Simulation summary

TaNbCN in R3m | PBEsol | a: 3.125 Å | lattice parameter c: 15.37 Å | mass density: 11.49 g/cm^3 | average distance from each atom to its closest neighbor: 2.179 Å | shortest Ta–neighbor distance in the first coordination shell: 2.154 Å | d_max from Ta to its first coordination shell: 2.243 Å
WMo3Te8 in Pmm2 | r2SCAN (remark: doubtful) | hole effective mass (harmonic mean over directions): 1.364 m_e
monoclinic MgZnO2 in Cm, No. 8, ε_[001] = +3%, uniaxial | PBE | average volume per atom: 12.4 A^3/atom
AlBNAs in R3m, -1.5% biaxial strain in the (0001) plane | PBE | energy relative to the unstrained structure: 6.872 meV per atom | average in-plane stress (tensile positive): -6.000 GPa
orthorhombic TiCoNi2Al2 in Amm2, No. 38, ε_[010] = +0.8%, uniaxial | PBEsol | D(E) averaged from about 0.2 eV below to about 0.2 eV above E_F: 0.653 states/eV per atom | energy relative to the unstrained structure: 0.504 meV per atom | uniaxial tensile stress (negative in compression): 1.569 GPa
monoclinic CrMn2Te3 in C2/m, No. 12 | PBEsol | D(E) averaged from about 0.4 eV below to about 0.4 eV above E_F: 0.594 states/eV per atom | spin polarization around the Fermi energy: -40.03 % | largest local spin magnetic moment μ_spin: 3.692 Bohr magnetons
tetragonal Fe2CoPd in P4/mmm, No. 123, using the Fe2CoNi cell parameters | PBE | D(E) averaged from about 0.2 eV below to about 0.2 eV above E_F: 1.059 states/eV per atom | mean magnitude of the group velocity on the Fermi surface: 2.685 10⁵ m/s | spin polarization around the Fermi energy: -76.69 % | largest local spin magnetic moment μ_spin: 2.743 Bohr magnetons
Ni in Im-3m | r2SCAN | D(E) averaged from about 0.2 eV below to about 0.2 eV above E_F: 1.233 states/eV per atom | mean magnitude of the group velocity on the Fermi surface: 3.559 10⁵ m/s | spin polarization around the Fermi energy: -74.83 % | largest local spin magnetic moment μ_spin: 0.722 Bohr magnetons [measured: Ni (fcc, Fm-3m): ordered moment = 0.6 μB (for Ni, 0 K, neutron diffraction)]
tetragonal Er2Ni2Sn in P4/mbm, No. 127 | PBE | average volume per atom: 19.3 A^3/atom
monoclinic Si2CGe in Cm, No. 8, ε_[100] = +2.4%, uniaxial | r2SCAN | computed band-gap energy: 0.00 eV
AlGaMgO4 in R3m, +1.2% biaxial strain in the (11-20) plane | PBEsol | effective mass of electrons: 0.30 m_e
LiMoN2 in R3m, +1% biaxial strain in the (10-10) plane | SevenNet-l3i5 (machine-learned potential) | energy relative to the unstrained structure: -1.275 meV per atom | average in-plane stress (tensile positive): 0.383 GPa
Pb2HfSnO6 in P4/mmm | HSE06@PBE | computed band-gap energy: 3.59 eV
Cd4SeTe3 in P-4m2 | HSE06@PBE | computed minimum direct band gap: 1.345 eV
monoclinic LiAgP2S6 in C2, No. 5, -1% equibiaxial strain in (010) | PW91 | effective mass of electrons: 1.79 m_e
hexagonal WSeTe in P-6m2, No. 187 | PBEsol | computed minimum direct band gap: 0.642 eV
tetragonal BaSrScTaO6 in P4/nmm, No. 129 | PBEsol | formation energy from the elements: -3.29 eV per atom
monoclinic Ni3Sn2Bi2 in Cm, No. 8, ε_[100] = +1%, uniaxial | optB86b-vdW | D(E) averaged from about 0.2 eV below to about 0.2 eV above E_F: 0.519 states/eV per atom
trigonal CdZnO2 in P3m1, No. 156, +4.5% equibiaxial strain in (0001) | PBE (remark: doubtful: the gap is so narrow that the bands may be crossed or inverted) | computed band-gap energy: 0.10 eV
orthorhombic FeCo3 in Pmmm, No. 47 | PBE | D(E) averaged from about 0.2 eV below to about 0.2 eV above E_F: 0.965 states/eV per atom | mean magnitude of the group velocity on the Fermi surface: 3.134 10⁵ m/s | spin polarization around the Fermi energy: -54.74 % | largest local spin magnetic moment μ_spin: 2.461 Bohr magnetons
HfTiNbN3 in Cmcm | PBEsol | average volume per atom: 10.5 A^3/atom
cubic perovskite BaRuO3 in Pm-3m | HSE06 (remark: doubtful) | largest local spin magnetic moment μ_spin: 1.103 Bohr magnetons
InPb2VO6 in Amm2, on the lattice of ScPb2VO6 | LDA | effective mass of electrons: 1.30 m_e
orthorhombic Rb2Co3S4 in Fmmm, No. 69 | SevenNet-0 (machine-learned potential) | lowest ω_opt(Γ) (< 0 if imaginary): -57.34 cm⁻¹
cubic Cd4Se3S in P-43m, No. 215 | BLYP | average volume per atom: 30.9 A^3/atom
trigonal ZnNiSb2 in P-3m1, No. 164 | PET-OMat-S (machine-learned potential) | bulk elastic modulus: 72 GPa
orthorhombic Mg2Zn2TeSe3 in Fmm2, No. 42 | PET-OMat-S (machine-learned potential) | lowest ω_opt(Γ) (< 0 if imaginary): 64.07 cm⁻¹
trigonal ScAlN2 in P3m1, No. 156 | PBE (remark: without LO-TO splitting) | ω_max(Γ): 657 cm⁻¹
CaLa2CrO6 in R-3 | revPBE | average volume per atom: 13.7 A^3/atom
W3TaGeSi7 in Imm2 | revPBE (remark: doubtful: it includes the strain energy of another functional's geometry) | formation energy from the elements: -0.26 eV per atom
B1 ZnTe | PET-OMat-S (machine-learned potential) | average volume per atom: 24.2 A^3/atom [measured: ZnTe (F-43m): volume = 28.22 Å³/atom (diffraction)]
orthorhombic AgCuSnBi in Pmm2, No. 25 | PET-OMat-S (machine-learned potential) | lowest ω_opt(Γ) (< 0 if imaginary): 22.87 cm⁻¹